DFT results

* cinnabar (HgS) (P3$_2$21, #154), +1.6% biaxial strain in the (11-20) plane: PBEsol+D3 (remark: without LO-TO splitting) top optical phonon 314 cm-1; vs observed: unstrained HgS (P3121): highest zone-centre phonon = 342 cm⁻¹ (Raman and infrared spectroscopy)